DFT-PBEsol gives Al5P3BiSb in R3m (remark: without LO-TO splitting) a maximum zone-center phonon frequency (no LO-TO splitting) of 433 1/cm.
PET-MAD-S 1.6 (machine-learned potential) gives ordered Sr0.5Ca0.5S in R-3m (remark: without LO-TO splitting) a maximum zone-center phonon frequency (no LO-TO splitting) of 261 1/cm.
hybrid DFT (HSE06) predicts that CdZn3Hg2S5Se in Cm (on the lattice of MgZn3Hg2S5Se) (remark: without LO-TO splitting) has a maximum zone-center phonon frequency (no LO-TO splitting) of 324 1/cm.
DFT (r2SCAN) gives NaGeSb in P3m1 (remark: without LO-TO splitting) a maximum zone-center phonon frequency (no LO-TO splitting) of 227 1/cm.
DFT (LDA) gives tetragonal KNbO3 (uniaxial ε_[001] = -4.5%, ε⊥ = 0) (remark: without LO-TO splitting) a maximum zone-center phonon frequency (no LO-TO splitting) of 648 1/cm. In experiments on unstrained KNbO3 (orthorhombic perovskite, Amm2), the highest zone-centre phonon is 600 cm⁻¹ (ceramic, 300 K, Raman).
DFT-PBEsol predicts that LuGa3Al2 in P-3m1 (remark: without LO-TO splitting) has a maximum zone-center phonon frequency (no LO-TO splitting) of 274 1/cm.
hybrid DFT (HSE06) gives ZrGaTl2 in I4/mmm (remark: without LO-TO splitting) a maximum zone-center phonon frequency (no LO-TO splitting) of 169 1/cm.
DFT (r2SCAN) predicts that InGa2AuAs4 in Pmm2 (remark: without LO-TO splitting) has a maximum zone-center phonon frequency (no LO-TO splitting) of 252 1/cm.
DFT-PBEsol gives KAlSbH in R3m (under biaxial strain of -1% in the (0001) plane) (remark: without LO-TO splitting) a maximum zone-center phonon frequency (no LO-TO splitting) of 1547 1/cm.
DFT-PBEsol gives ScInAl2N4 in P-4m2 (under biaxial strain of -1.2% in the (100) plane) (remark: without LO-TO splitting) a maximum zone-center phonon frequency (no LO-TO splitting) of 742 1/cm.
PET-MAD-S 1.6+D3(BJ) (machine-learned potential) gives Y2CBr2 in R-3m (shear strain of +2.4% between the [11-20] and [0001] directions) (remark: without LO-TO splitting) a maximum zone-center phonon frequency (no LO-TO splitting) of 501 1/cm.
GFN1-xTB (tight binding) predicts that MoTi3C4 in I4/mmm (remark: without LO-TO splitting) has a maximum zone-center phonon frequency (no LO-TO splitting) of 555 1/cm.
DFT-PBEsol gives CrIr3 in Pm-3m (under biaxial strain of -0.75% in the (110) plane) (remark: without LO-TO splitting) a maximum zone-center phonon frequency (no LO-TO splitting) of 196 1/cm.
PET-OMAD-S (machine-learned potential) predicts that ordered Sc0.5Ga0.5N in P2/m (remark: without LO-TO splitting) has a maximum zone-center phonon frequency (no LO-TO splitting) of 690 1/cm.
PBEsol+D3(BJ)-ATM gives ordered K2Te0.5Se0.5 in P4/mmm (remark: without LO-TO splitting) a maximum zone-center phonon frequency (no LO-TO splitting) of 155 1/cm.
DFT-PBEsol gives PbZn3TeSSe2 in Cm (remark: without LO-TO splitting) a maximum zone-center phonon frequency (no LO-TO splitting) of 276 1/cm.
DFT (r2SCAN) gives ScAl3N4 in P3m1 (+0.5% biaxial strain in the (0001) plane) (remark: without LO-TO splitting) a maximum zone-center phonon frequency (no LO-TO splitting) of 821 1/cm.
DFT (r2SCAN) predicts that Mg3Zn2Se2Te3 in R3m (under biaxial strain of +2% in the (10-10) plane) (remark: without LO-TO splitting) has a maximum zone-center phonon frequency (no LO-TO splitting) of 310 1/cm.
rVV10 gives Zr3S2Se4 in P-3m1 (remark: without LO-TO splitting) a maximum zone-center phonon frequency (no LO-TO splitting) of 306 1/cm.
PET-OMat-S (machine-learned potential) gives Ti5Ta in P-62m (remark: without LO-TO splitting) a maximum zone-center phonon frequency (no LO-TO splitting) of 262 1/cm.
PET-MAD-S 1.6 (machine-learned potential) gives MgCd2HgSe4 in I-42m (under biaxial strain of +2.4% in the (001) plane) (remark: without LO-TO splitting) a maximum zone-center phonon frequency (no LO-TO splitting) of 270 1/cm.
DFT-PBEsol gives Sr2As2O2S3 in C2/m (remark: without LO-TO splitting) a maximum zone-center phonon frequency (no LO-TO splitting) of 699 1/cm.
PET-OMat-S (machine-learned potential) predicts that Cd2Sn2P3Sb in C2 ((010) in-plane biaxial strain of +4.5%, no out-of-plane cell relaxation) (remark: without LO-TO splitting) has a maximum zone-center phonon frequency (no LO-TO splitting) of 267 1/cm.
hybrid DFT (HSE06) gives HgAl2Se4 in P-42m (remark: without LO-TO splitting) a maximum zone-center phonon frequency (no LO-TO splitting) of 401 1/cm.